* MgAgCl3 in P-31m, under biaxial strain of -1.2% in the (11-20) plane: hybrid DFT (HSE06) calculated Eg 4.61 eV
* Sn in Pm-3n: PBEsol+D3(BJ) calculated Eg 0.00 eV [observed: Sn (Fd-3m): band gap = 0 eV (at an unstated temperature)]
* In2TeMoO8 in Cmmm: DFT-PBEsol E_f -1.56 eV per atom
* Ba2CN2O in R-3m: r2SCAN50 calculated Eg 6.96 eV
* ordered AlP0.8As0.2 in I-4, external pressure of 2 GPa: DFT (r2SCAN) (remark: without LO-TO splitting) top zone-centre optical mode 449 cm-1
* Ca6SeSTe4 in C2/m: PBE0 calculated Eg 2.92 eV
* AgBiOTe in P4/nmm, +2.25% shear strain between [001] and [110]: DFT-PBEsol (remark: doubtful: the gap is so narrow that the bands may be crossed or inverted) calculated Eg 0.06 eV
* Al2RuCu in Fm-3m, keeping the Ti2RuCu lattice: PET-OMat-S (machine-learned potential) (remark: without LO-TO splitting) top zone-centre optical mode 261 cm-1
* Mg2CdZn2S5 in I-4m2: hybrid DFT (HSE06) E_f -1.16 eV per atom
* HfOSe in P4/nmm: DFT (LDA) mean atomic volume 14.1 Å3/atom
* K2CdGeSe4 in I-4: SevenNet-0+D3(BJ) (machine-learned potential) frequency of the lowest Γ-point optical mode (negative values denote imaginary frequencies) 33.76 cm-1
* SrScPt2Ga2 in P-3m1: DFT-PBEsol bulk modulus 86 GPa
* RhPdO2 in R-3m, -2% [11-20] uniaxial strain: hybrid DFT (HSE06) mean atomic volume 11.8 Å3/atom
* HfTaZnGa in I-4m2: PET-OMAD-S (machine-learned potential) (remark: without LO-TO splitting) top zone-centre optical mode 227 cm-1
* Mg4TaNbN6 in Cm, +2.4% (100) biaxial strain, out-of-plane dimension fixed: optB86b-vdW calculated Eg 2.79 eV
* In4PSb3 in R3m: optB86b-vdW (remark: doubtful: it includes the strain energy of another functional's geometry) E_f -0.05 eV per atom